Computed values

Ca6N2Te3 (R-3c) / an estimate of Ce³⁺'s light (PBEsol ΔSCF and a learned potential's force constants, scaled to measurement) / estimated energy of Ce³⁺'s 5d-4f emission: 1.48 eV
calcium ferrite-type Al2CaO4 / an estimate of Ce³⁺'s light (r²SCAN+U ΔSCF and a learned potential's force constants, scaled to measurement) / estimated energy of Ce³⁺'s 5d-4f emission: 2.29 eV
YNaI4 (P2/m) / an estimate of Ce³⁺'s light (r²SCAN+U ΔSCF and a learned potential's force constants, scaled to measurement) / estimated energy of Ce³⁺'s 5d-4f emission: 2.68 eV
Ba2SiSe2S2 (P21/m) / an estimate of Ce³⁺'s light (r²SCAN+U ΔSCF and a learned potential's force constants, scaled to measurement) / estimated energy of Ce³⁺'s 5d-4f emission: 2.97 eV